trigonal TaReS3Se (P3m1, #156) by HSE06 hybrid DFT → theoretical band gap 0.00 eV
rhombohedral sodium niobate (NaNbO3) (R3m, #160), -1.5% isotropic strain within the (0001) plane by HSE06 hybrid DFT → theoretical band gap 3.79 eV; vs experiment: unstrained NaNbO3 (Pbcm): band gap = 3.4 eV (approximate typical value)
monoclinic YSc2InN4 (P2/m, #10), +2.25% biaxial strain parallel to (001), zero out-of-plane strain by LAK → theoretical band gap 1.42 eV
byströmite (magnesium antimonate), +3% isotropic strain within the (001) plane by DFT (PBE) → theoretical band gap 0.79 eV; vs experiment: unstrained MgSb2O6 (P42/mnm): band gap = 4.05 eV (powder, UV-vis diffuse reflectance)